Formula	Space group	System	Method	Volume [Å^3/atom]	observed
Ti3AlC4	Pm-3m	-	DFT (r2SCAN)	10.0	-
Y2Zn5Si	Cmcm	-	DFT (r2SCAN)	18.1	-
KAuGa	P213	-	DFT (r2SCAN)	28.3	-
HfMnFe4	F-43m	-	DFT (r2SCAN)	13.4	-
Mg3TeO6	R-3	-	DFT (r2SCAN)	11.0	-
V3SiC	Cmcm	-	DFT (r2SCAN)	11.4	-
ZrFe4Si2	P42/mnm	treated as non-magnetic	DFT (r2SCAN)	12.3	-
V6Ga2H	I4/mmm	-	DFT (r2SCAN)	12.2	-
wurtzite CdTe	P63mc	-	r²SCAN+rVV10	34.7	CdTe (F-43m): volume 34.01 Å³/atom (diffraction)
LiNpSb2	P4/nmm	-	DFT (r2SCAN)	25.4	-
Ca4OS3	Pmn21	-	DFT (r2SCAN)	25.1	-
Zr3Pd4Bi4	I-42m	-	DFT (r2SCAN)	24.3	-
ordered Mg0.25Zn0.75Te	I-42m	-	DFT (r2SCAN)	29.8	-
Fe3Co3Si2	R3m	-	DFT (r2SCAN)	10.8	-
YTa2N4	Pnma	-	DFT (r2SCAN)	11.7	-
Ti6ZnIn	Pm-3	-	DFT (r2SCAN)	17.1	-
Zr3SiO8	I-42m	-	DFT (r2SCAN)	10.7	-
C11b TaNi2	-	-	DFT (r2SCAN)	12.9	volume 13.11 Å³/atom (diffraction)
SrBiS2F	P4/nmm	-	r²SCAN+rVV10	22.6	volume 22.98 Å³/atom (300 K, diffraction)
Pb2O3	P21/c	-	DFT (r2SCAN)	15.6	volume 15.28 Å³/atom (diffraction)
CaCuGe2	Cmcm	-	DFT (r2SCAN)	19.1	-
Sc6Sn2O	P-3m1	-	DFT (r2SCAN)	19.9	-
HgCd2O3	C2/m	-	DFT (r2SCAN)	14.7	-
HfMoN	P4/nmm	-	DFT (r2SCAN)	13.1	-